Calculated properties

Within DFT-PBEsol, CsPrCdSe3 [Cmcm] (-1% biaxial strain in the (001) plane) (remark: doubtful) is found to have an energy relative to the unstrained cell of 1.074 meV/atom.
BN<sub>6</sub>Sc<sub>4</sub>Y [#10] was studied in DFT-r2SCAN, where its hole mass (harmonic mean over directions) equals 0.367 m_e.
CuV [#123] was studied in DFT-HSE06, where its elastic constant C44 equals 95.95 GPa.
wurtzite ZnTe [P63mc] (+2% uniaxial strain along [11-20]) was studied in DFT (LDA), where its hole mass (harmonic mean over directions) equals 0.234 m_e, its energy relative to the unstrained cell equals 2.033 meV/atom and its uniaxial stress, positive in tension equals 1.156 GPa. Experiment gives unstrained ZnTe (zinc blende, F-43m) a hole mass of 0.6 m_e (single value).
Within DFT-PBEsol, Pd [#225] (biaxial ε<sub>∥</sub> = -0.75%, (111) plane) is found to have a density of states within about 0.2 eV of the Fermi level of 2.192 states/eV per atom, a mean Fermi velocity of 3.011 10⁵ m/s, an energy relative to the unstrained cell of 1.355 meV/atom and a mean in-plane stress, positive in tension of -2.318 GPa.
Within WC, CrPd<sub>9</sub>Sc<sub>2</sub> [#123] is found to have a net moment of 0.2 μB per atom.
Within LDA (VWN), ErOH [F-43m] is found to have a largest spin moment on one atom of 2.812 μB.
Within WC+SOC, Ga<sub>12</sub>Hf [#225] is found to have a density of states within about 0.4 eV of the Fermi level of 0.415 states/eV per atom.
Within DFT-r2SCAN, Hf<sub>2</sub>NbO<sub>8</sub>Sc [#119] is found to have a mean electron mass of 1.15 electron masses.
CdPb<sub>2</sub>SSe<sub>2</sub> [#107] (biaxial ε<sub>∥</sub> = -0.8%, (001) plane) was studied in DFT-PBEsol, where its density of states within about 0.2 eV of the Fermi level equals 0.070 states/eV per atom, its energy relative to the unstrained cell equals 1.572 meV/atom and its mean in-plane stress, positive in tension equals -1.117 GPa.
Rb [#139] was studied in DFT-PBEsol, where its volume equals 86 Å³ per atom. In experiments on Rb (Im-3m), the volume is 88.37 Å³/atom (77 K, diffraction).
Within GLLB-SC, Ba<sub>3</sub>Mg<sub>4</sub>Sb<sub>6</sub>Zn<sub>2</sub> [#157] (-2.4% [11-20] uniaxial strain) is found to have a computed band gap of 1.1 eV.